1. pyrite-type tin(IV) oxide: MS-PBEl volume 11.3 Å³ per atom [experiment: SnO2 (P42/mnm): volume 11.91 Å³/atom (diffraction)]